- rhombohedral Zn2SSe in R-3m: DFT (PBEsol) bulk modulus K 91 GPa
- hexagonal SbIn2P3 in P-6m2: PET-OMAD-S (machine-learned potential) bulk modulus K 74 GPa
- AuInO2 in R-3m: DFT (PBEsol) bulk modulus K 136 GPa
- cubic rhenium in Fm-3m: DFT-LDA bulk modulus K 404 GPa [measured: Re (P63/mmc): bulk modulus 372 GPa (298 K, isothermal)]
- orthorhombic BaMnPbSb in Imm2: MACE-MPA-0 (machine-learned potential) bulk modulus K 36 GPa
- trigonal CoCuNi in P3m1: MACE-MPA-0 (machine-learned potential) bulk modulus K 172 GPa
- ScGa3O6 in R3: GFN1-xTB (tight binding) bulk modulus K 127 GPa
- B1 zinc oxide: PET-OMat-S (machine-learned potential) bulk modulus K 160 GPa [measured: bulk modulus 194 GPa (powder, 300 K, high-pressure X-ray diffraction)]